Computed values

Compound  Symmetry  Case  Theory  Result  observed
SnSi₃C₂Ge₂  Pmm2  -  DFT (r2SCAN)  lattice constant a 3.394 Å; lattice constant b 3.652 Å; lattice constant c 10.64 Å; density 4.689 g/cm³; mean distance to the nearest neighbour 2.122 Å; shortest distance from Si to its first shell of neighbours 1.952 Å  -
GaIn₅As₂P₄  P1  -1% [010] uniaxial strain  DFT-PBEsol  lattice constant a 6.812 Å; lattice constant b 7.102 Å; lattice constant c 7.177 Å; density 5.045 g/cm³; mean distance to the nearest neighbour 2.477 Å; shortest distance from P to its first shell of neighbours 2.364 Å  -
Ni₃Ca₄F₁₄  P6̄2m  -  PBE+U  lattice constant a 6.610 Å; lattice constant c 6.894 Å  -
MoAl2  P4/mmm  +1.5% biaxial strain in the (001) plane  DFT-PBE  lattice constant a 4.632 Å; lattice constant c 2.742 Å; density 4.232 g/cm³; mean distance to the nearest neighbour 2.691 Å; shortest distance from Mo to its first shell of neighbours 2.691 Å; longest distance from Mo to its first shell of neighbours 2.742 Å  -
AlB2-type ScB₂  -  -1.5% [11̄00] uniaxial strain  DFT-PBEsol  lattice constant a 3.091 Å; lattice constant c 3.489 Å; density 3.799 g/cm³; mean distance to the nearest neighbour 2.015 Å; shortest distance from B to its first shell of neighbours 1.778 Å; longest distance from B to its first shell of neighbours 1.799 Å  unstrained ScB2 (AlB2 type, P6/mmm): a = 3.146, c = 3.517 Å, density 3.67 g/cm³ (298 K)
Ni3Al4  C2/m  -1% uniaxial strain along [010]  DFT-PBEsol  lattice constant a 11.32 Å; lattice constant b 3.802 Å; lattice constant c 4.769 Å; density 4.820 g/cm³; mean distance to the nearest neighbour 2.389 Å; shortest distance from Al to its first shell of neighbours 2.375 Å  -
Sr2HfZrO6  P4/mbm  +2.4% biaxial strain in the (001) plane  DFT-PBE  lattice constant a 5.936 Å; lattice constant c 8.270 Å; density 6.166 g/cm³; mean distance to the nearest neighbour 2.212 Å; shortest distance from Hf to its first shell of neighbours 2.057 Å; longest distance from Hf to its first shell of neighbours 2.129 Å  -
In₃TeSeS  Cm  -  PBE+D3(BJ)  lattice constant a 20.45 Å; lattice constant b 4.080 Å; lattice constant c 9.865 Å; density 5.258 g/cm³; mean distance to the nearest neighbour 2.645 Å; β of the conventional cell 116.5 °  -
BeCo₂Ti  Fm3̄m  -  DFT-PBEsol  lattice constant a 5.515 Å; density 6.919 g/cm³; mean distance to the nearest neighbour 2.388 Å; shortest distance from Co to its first shell of neighbours 2.388 Å; longest distance from Co to its first shell of neighbours 2.388 Å  -
NbMoS4  P-6m2  +1% biaxial strain in the (0001) plane  PBE+D3(BJ)  lattice constant a 3.258 Å; lattice constant c 11.94 Å; density 4.796 g/cm³; mean distance to the nearest neighbour 2.441 Å; shortest distance from Mo to its first shell of neighbours 2.423 Å; longest distance from Mo to its first shell of neighbours 2.423 Å  -
GdGaSb2  P6/mmm  -  PBE+U  lattice constant a 13.16 Å; lattice constant c 4.210 Å  -
NiPtW₂  Pmmm  +1.5% biaxial strain parallel to (001)  DFT-PBE  lattice constant a 2.742 Å; lattice constant b 4.054 Å; lattice constant c 5.362 Å; density 17.31 g/cm³; mean distance to the nearest neighbour 2.615 Å; shortest distance from Ni to its first shell of neighbours 2.681 Å  -
SnTiCs₄Cl₁₂  P4/mmm  under 1 GPa  DFT-PBEsol  lattice constant a 7.099 Å; lattice constant c 10.01 Å; density 3.698 g/cm³; mean distance to the nearest neighbour 2.643 Å; shortest distance from Cs to its first shell of neighbours 3.530 Å; longest distance from Cs to its first shell of neighbours 3.564 Å  -
CoNaCs₂F₆  R3̄m  -0.5% biaxial strain parallel to (0001)  DFT-PBEsol  lattice constant a 6.184 Å; lattice constant c 30.25 Å; density 4.591 g/cm³; mean distance to the nearest neighbour 2.197 Å; shortest distance from F to its first shell of neighbours 1.928 Å; longest distance from F to its first shell of neighbours 1.934 Å  unstrained CoNaCs2F6 (R-3m): a = 6.23, c = 30.32 Å (powder, X-ray diffraction)
AlSc₂InO₆  R3  +0.5% biaxial strain parallel to (0001)  DFT (LDA)  lattice constant a 5.187 Å; lattice constant c 13.78 Å; density 5.084 g/cm³; mean distance to the nearest neighbour 1.961 Å; shortest distance from Sc to its first shell of neighbours 2.019 Å; longest distance from Sc to its first shell of neighbours 2.174 Å  -
Zn₂SeTe  P3m1  -  DFT-PBE  lattice constant a 4.208 Å; lattice constant c 6.912 Å; density 5.286 g/cm³; mean distance to the nearest neighbour 2.533 Å  -